{"formula": "ordered In0.5Ga0.5S0.5Se0.5", "sg": "R3m, No. 160", "case": "2D slab, N = 2 layers", "xc": "HSE06@PBE", "calculated Eg [eV]": 1.96}
{"formula": "tin monoxide", "sg": "Pmn21, No. 31", "case": "2D slab, N = 2 layers", "xc": "PBE+D3(BJ)", "calculated Eg [eV]": 2.02, "lab value": "SnO (P4/nmm): optical gap = 4.2 eV (nanostructure, 1 layer, electron energy-loss onset)"}
{"formula": "beta-tin nitride", "sg": "P63/m, No. 176", "xc": "HSE06+D3(BJ)-ATM", "calculated Eg [eV]": 1.38, "lab value": "Sn3N4 (γ, spinel, Fd-3m): band gap = 1.6 eV (direct, approximate)"}
{"formula": "rutile TiO2", "sg": "P42/mnm", "case": "(001) surface, 5.9 Å film", "xc": "PBE", "calculated Eg [eV]": 2.72, "lab value": "bulk TiO2 (rutile, P42/mnm): band gap = 3.0 eV (direct)"}
{"formula": "CsKH2F4", "sg": "I422", "xc": "LDA", "calculated Eg [eV]": 6.28}
{"formula": "cubic CsO4Cl", "case": "(001) facet, 12.1-Å-thick slab", "xc": "PBE0@PBE", "calculated Eg [eV]": 8.07}
{"formula": "B2 RhAl", "sg": "Pm-3m", "xc": "optB86b-vdW", "calculated Eg [eV]": 0.00}
{"formula": "sodium chloride", "case": "(110) facet, 10.0-Å-thick slab", "xc": "HSE06@PBE", "calculated Eg [eV]": 5.52, "lab value": "bulk NaCl (Fm-3m): band gap = 8.5 eV"}